As measured, undoped CuCNS (beta, hexagonal (rhombohedral), R3m) has a band gap of 3.6 eV (powder, UV-visible absorption). At the GW (G₀W₀@r2SCAN) level, Se at the S position (Se_{S}) in rhombohedral beta-CuCNS (1-in-8 replacement) shows a calculated width of the largest electronic gap close to E_F of 3.232 eV and a calculated HOMO-LUMO gap of 3.232 eV.

At the hybrid DFT (HSE06) level, neutral Ne at an interstitial site (Ne_{i}) in CsKNa2Te2 [P4mm] (supercell size: 24 atoms) shows a calculated width of the largest electronic gap close to E_F of 2.704 eV and a calculated HOMO-LUMO gap of 2.704 eV.

Experiment gives undoped BaZrO3 (cubic perovskite, Pm-3m) a band gap of 5.3 eV. According to DD-RSH-CAM, Pd at the Zr position (Pd_{Zr}) in barium zirconium oxide (BaZrO3) [I4/mcm] (1-in-6 replacement) has a calculated width of the largest electronic gap close to E_F of 3.942 eV and a calculated HOMO-LUMO gap of 3.942 eV.

At the hybrid DFT (HSE06) level, MgTa2S4 [Imm2] shows a calculated width of the largest electronic gap close to E_F of 0.525 eV and a calculated HOMO-LUMO gap of 0.525 eV.